DFT results

At the DFT-PBEsol level, Cd$_4$ZnTe$_5$ (space group P1, triclinic) shows a lattice parameter along the a axis of 4.523 Å, a lattice parameter b of 7.841 Å, a c lattice constant of 10.15 Å, a theoretical density of 5.828 g/cm³, a mean distance to the closest neighbouring atom of 2.738 Å and an average distance between Cd and its 4 nearest neighbours of 2.806 Å.
At the PBE+rVV10L level, the (11-20) surface of InAlPAs (space group R3m) (6.1 Å film) shows a CBM depth below vacuum of 4.85 eV.
At the SevenNet-l3i5+D3(BJ) (machine-learned potential) level, In$_5$GaAs$_6$ (space group Cm, monoclinic) shows a Debye temperature from elastic constants of 222.2 K.
At the DFT-PBEsol level, In4AsPSb2 (space group Pm) shows a mean atomic volume of 31.2 Å³/atom.
According to PBE+D3(BJ), MoW$_3$O$_8$ (space group P$\bar{6}$m2, hexagonal) has a mean atomic volume of 11.6 Å³/atom.
At the DFT (LDA) level, the (10$\bar{1}$0) Sc$_2$VN$_3$ surface (space group P$\bar{3}$m1, trigonal) (7.9 Å thick film) shows a mean distance to the closest neighbouring atom of 2.014 Å, a film thickness measured between the outermost atomic centers of 6.769 Å and a min. internuclear distance of 1.833 Å.
According to DFT-PBEsol, ZnSiN2 (space group R-3m) has a lattice parameter along the a axis of 2.821 Å, a c lattice constant of 14.90 Å, a theoretical density of 5.893 g/cm³, a mean distance to the closest neighbouring atom of 1.986 Å and a min. internuclear distance of 1.916 Å.
At the RPBE level, the (010) surface of yttrium orthotantalate (YTaO$_4$) (space group P2$_1$/c, monoclinic) (7.4 Å thick film) shows a CBM depth below vacuum of 3.68 eV.
At the DFT-PBEsol level, a substitutional arsenic impurity at the oxygen site (site 6 of 6) in W$_3$MoO$_{12}$ (space group P4, tetragonal) (site fraction 1/24) (remark: doubtful: the moment doesn't fit the electron count, so bands are partly filled on this k-mesh) shows a total spin moment m$_s$ of the cell of 1.461 μB and a largest on-site spin moment of 0.687 μB.
According to DFT (LDA), Cd$_2$HfGeO$_6$ (space group R3, rhombohedral) has a reciprocal of the direction-averaged inverse hole effective mass of 2.254 m₀.
According to DFT-PBE, SiAl2 (space group P-3m1) has a mean atomic volume of 15.7 Å³/atom.
At the DFT-r2SCAN level, Ba2AgSb (space group Fm-3m) shows a calculated VBM–CBM gap of 0.47 eV.
At the HSE06@PBE level, the (100) surface of GaAl2N2As (space group P21) (15.5 Å film) shows a CBM depth below vacuum of 3.51 eV.
According to DFT-PBE, Sn substituting for Al (next to 8 Rh) in IrRh4Al5 (space group P4/m) (1 in 15) (remark: doubtful) has a near-Fermi-level density of states (DOS, window half-width ≈ 0.4 eV) of 0.349 states/eV per atom.
According to DFT-r2SCAN, Sb substituting for Pt in K2PtCl4 (space group P4/mmm) (1 in 4) has a lattice parameter along the a axis of 7.163 Å, a c lattice constant of 4.059 Å, a mean dopant–neighbour distance over the 4 closest atoms of 2.653 Å and a volumetric strain based on volume per atom of 2.032 %.
At the DFT-r2SCAN level, Ru4GeB (space group P4mm) shows a lattice parameter along the a axis of 3.684 Å, a c lattice constant of 5.810 Å, a theoretical density of 10.27 g/cm³, a mean distance to the closest neighbouring atom of 2.265 Å and an average distance between B and its 5 nearest neighbours of 2.289 Å.
According to DFT-PBEsol, Al₂GaInSe₆ (space group P1) has a lattice parameter along the a axis of 6.678 Å, a lattice parameter b of 6.733 Å and a c lattice constant of 6.813 Å.
According to MACE-MPA-0 (machine-learned potential), a substitutional carbon impurity at the nitrogen site (site 1 of 4) in Sc$_5$InN$_6$ (space group Cmmm, orthorhombic) (site fraction 1/12) has a substitutional energy of 2.99 eV.
According to DFT-PBEsol, CdMg$_3$ZnTe$_5$ (space group Pm, monoclinic) has an E$_{form}$ of -0.63 eV/atom.
At the PET-MAD-S 1.6 (machine-learned potential) level, the (010) surface of FeB-type YNi (space group Pnma) (4.1 Å film) shows a γ$_{surf}$ of 1.34 J m-2.
When Ga (Cmce) is measured, the mean surface energy is 0.77 J/m² (293 K). According to DFT (LDA), the (010) surface of elemental gallium (Ga) (space group Cmce, orthorhombic) (15.3 Å thick film) (remark: doubtful: it includes the strain energy of another functional's geometry) has a γ$_{surf}$ of 1.21 J m-2.
According to HSE06@PBE, the (11$\bar{2}$0) GeSi$_3$ surface (space group R3m, rhombohedral) (d$_{slab}$ = 5.8 Å, hydrogen termination) has an ionization energy of 5.17 eV.
According to DFT-PBE, a 2D form of GeCrTe$_3$ has a CBM depth below vacuum of 4.59 eV.
According to DFT-PBEsol, Au substituting for Cu (8-fold site) in CaCu5-type LaCu5 (space group P6/mmm) (6.67% Au) has a lattice parameter along the a axis of 5.124 Å, a c lattice constant of 4.073 Å, a mean dopant–neighbour distance over the 8 closest atoms of 2.634 Å and a volumetric strain based on volume per atom of 2.265 %.
In the lab, SrSe (Fm-3m) shows an electron affinity of 1.77 eV (temperature dependence of conductivity and thermionic emission). At the DFT (LDA) level, the (110) surface of rock-salt SrSe (space group Fm-3m) (19.7 Å film) shows a CBM depth below vacuum of 2.72 eV.
According to r2SCANh, the (010) surface of TaVO5 (space group P21/m) (7.5 Å film) has an ionization energy of 7.52 eV.
At the DFT-PBE level, NaCrSSe (space group R3m, rhombohedral) shows a lattice parameter along the a axis of 3.681 Å and a c lattice constant of 20.03 Å.
At the DFT-PBE level, KRb₂Bi (space group F4̄3m, No. 216) shows an E$_{form}$ of -0.34 eV/atom.
At the mBJ level, Cd$_2$AsPTe$_6$ (space group Cm, monoclinic) shows a calculated VBM–CBM gap of 0.41 eV.
According to DFT-PBE, a neutral Ge-on-Si antisite (4-fold site) in Ge3Si3N8 (space group R-3m) (28-atom cell, from the pure elements) has a ΔE$_f$ of 1.88 eV.
In the lab, InGaP2 (alloy, F-43m) shows a band gap of 1.9 eV (295 K). According to DFT-HSE06, InGaP$_2$ (space group P3m1, trigonal) has a calculated VBM–CBM gap of 1.30 eV.
According to SevenNet-l3i5 (machine-learned potential), SrBiSbO6 (space group P312) has a modulus of rigidity (Hill average) of 36.56 GPa, a Hill-averaged Young's modulus of 94.78 GPa, a highest Γ-point phonon frequency of the simulation cell of 595.1 cm⁻¹, a ΔH$_{mix}$ relative to SrSb$_2$O$_6$ (P$\bar{3}$1m) and SrBi$_2$O$_6$ (P$\bar{3}$1m) of 5.650 meV per atom, a polycrystalline Poisson's ratio ν (Hill average) of 0.296 and a polycrystalline longitudinal sound velocity of 4.607 km s⁻¹.